First-principles data

cubic Cu3CdTi4O12 (space group Im-3, no. 204) by r2SCAN+U -> V/N 10.1 Å³/atom [measured: volume = 10.09 Å³/atom (diffraction)]
cubic uranium nitride (UN) (space group Fm-3m, no. 225) by r2SCAN+D3 -> V/N 14.6 Å³/atom [measured: volume = 14.62 Å³/atom (diffraction)]